Simulation summary

GeBi2Sb2Se7 (P3m1) by rVV10 => calculated occupied-unoccupied gap 0.081 eV
TiSi (Cmmm), (010) face, film thickness 8.3 Å by GGA-PBE => calculated energy gap 0.00 eV [expt.: bulk TiSi (Pnma): band gap = 0 eV (metallic, no gap)]
ordered Ga1.5Al0.5O3 (R3) by HSE06@PBE => calculated maximum bandgap in the neighbourhood of the Fermi energy 5.203 eV, calculated occupied-unoccupied gap 5.203 eV [expt.: Ga1.5Al0.5O3 (alloy, monoclinic beta, C2/m): band gap = 5.15 eV (film, XPS energy loss onset)]
hexagonal Pd2Ge (P-62m) by PW91 => calculated energy gap 0.00 eV
YAlO3 (R-3c), (11-20) face, film thickness 10.5 Å by HSEsol => E_vac − E_CBM 1.98 eV
NbMo3Se8 (Imm2), tungsten at the molybdenum position (W_Mo) (site 2 of 2), 1 of 6 replaced by PBE+D3(BJ) => ΔE_sub 0.35 eV
ordered AlSe0.75S0.25 (P3m1), lead at the aluminum position (Pb_Al) (site 2 of 4), +3% biaxial strain in the (0001) plane, 1/16 doping by PBEsol+D3(BJ) => calculated maximum bandgap in the neighbourhood of the Fermi energy 0.591 eV, calculated occupied-unoccupied gap 0.000 eV
Al2GaN3 (P3m1), cadmium at the aluminum position (Cd_Al) (site 1 of 4), 1 of 16 replaced by r2SCAN+rVV10 (remark: doubtful: it includes the strain energy of another functional's geometry) => ΔE_sub 6.17 eV
Ti (P6/mmm), (11-20) face, film thickness 11.4 Å by PET-MAD-S 1.6 (machine-learned potential) => surface energy per unit area 2.32 J m⁻² [expt.: Ti (P63/mmc): mean surface energy = 1.7 J/m²]
LiAuSn, (10-10)-oriented film, thickness of about 8 Å, with substitution of the outermost Sn by Mg by GGA-PBE => work function Φ 3.98 eV
Ti2CN (Pmmn) by r2SCAN meta-GGA => N(E) within ~0.4 eV of EF 0.287 states/eV per atom
L21 VMn2Al, (110) face, film thickness 8.1 Å by GGA-PBE (remark: doubtful) => N(E) within ~0.2 eV of EF 0.881 states/eV per atom, spin polarization near the Fermi level -34.62 %, highest spin moment of any atom 2.451 Bohr magnetons
GaAl (C2/m) by GGA-PBEsol => N(E) within ~0.4 eV of EF 0.400 states/eV per atom
Cs2PbGeI6 (Fm-3m) by GGA-PBEsol => formation energy from the elements -1.10 eV atom⁻¹
tetrataenite (NiFe), (110) face, film thickness 10.5 Å by GGA-PBEsol (remark: doubtful) => spin polarization near the Fermi level -61.40 %
AgAuCu3Al5 (Cm) by SevenNet-0 (machine-learned potential) => Voigt–Reuss–Hill shear modulus 21.00 GPa, aggregate Young's modulus Y (VRH) 59.23 GPa, highest Γ-point phonon frequency of the simulation cell 347.6 cm-1, E_mix (ref. Au2Cu3Al5 and Ag2Cu3Al5, both C2/m) -4.735 meV atom⁻¹
half-Heusler TaFeSb, (110) face, film thickness 6.2 Å by GGA-PBEsol => surface energy per unit area 2.33 J m⁻²
BaCd2Sb2 (P-3m1), (10-11) face, film thickness 3.7 Å by GGA-PBEsol => E_vac − E_CBM 3.39 eV
TiSe (Pnma), (010) face, film thickness 5.1 Å by GGA-PBE => N(E) within ~0.4 eV of EF 0.895 states/eV per atom
LaYGeI2 (R3m), isolated sheet, 2 layers thick by PBE+D3(BJ) (remark: doubtful: the gap is so narrow that the bands may be crossed or inverted) => calculated energy gap 0.09 eV
VCoSi (F-43m) by MACE-MPA-0 (machine-learned potential) => mean atomic volume 13.6 A^3/atom [expt.: VCoSi (Pnma): volume = 12.23 Å³/atom (293 K, diffraction)]
CoNi2Si6 (P-3m1), (11-20) face, film thickness 3.8 Å by WC => work function Φ 4.48 eV
BiSbSe2Te (P2/m) by PET-MAD-S 1.6+D3(BJ) (machine-learned potential) => Voigt–Reuss–Hill shear modulus 18.55 GPa, aggregate Young's modulus Y (VRH) 47.39 GPa, νH 0.277
NbWSe2Te2 (P-6m2), neutral niobium-on-tungsten antisite defect (Nb_W), supercell size: 24 atoms, reference: pure elements by MACE-MPA-0 (machine-learned potential) (remark: doubtful: it includes the strain energy of another functional's geometry) => E_form -1.28 eV